First-principles data

optB88-vdW predicts that Ce2N2Te (P-3m1, trigonal) has a theoretical band gap of 0.00 eV.
evGW0@r2SCAN predicts that cesium strontium magnesium bromide (Cs2SrMgBr6) (Fm-3m, cubic) has a theoretical band gap of 6.89 eV.
HISS gives Sn2Ge4SeTe5 (P3m1, trigonal) a theoretical band gap of 0.64 eV.
HSE06 gives MgCuTeF (P4/nmm, tetragonal) a theoretical band gap of 0.86 eV.
DD-RSH-CAM predicts that Cs5K3S2Se2 (Cm, monoclinic) (-2.4% uniaxial strain along [100]) has a theoretical band gap of 4.01 eV.
As measured, ZnIn2S4 (R3m) has a band gap of 2.99 eV (single crystal, 91 K, optical absorption). rVV10 gives rhombohedral ZnIn2S4 (remark: doubtful: the gap is so narrow that the bands may be crossed or inverted) a theoretical band gap of 0.08 eV.
WC gives calcium gold zinc silicide (CaAuZn2Si) (I4mm, tetragonal) a theoretical band gap of 0.00 eV.
DD-r2SCANH gives Zn2SnO4 (I41/amd) (at 9 GPa) a theoretical band gap of 3.60 eV.
HSE06 gives lithium tantalum bismuth oxide (Li2TaBiO6) (R3, rhombohedral) (+1.5% biaxial strain in the (0001) plane) a theoretical band gap of 2.99 eV.
HISS predicts that TaO (R-3m) (at 8 GPa) has a theoretical band gap of 0.00 eV.
HSE06+D3 gives LuScS2Br2 (Pmm2, orthorhombic) a theoretical band gap of 3.34 eV.
LDA predicts that Si2CGe (Fmm2, orthorhombic) (-1.6% uniaxial strain along [001]) has a theoretical band gap of 0.00 eV.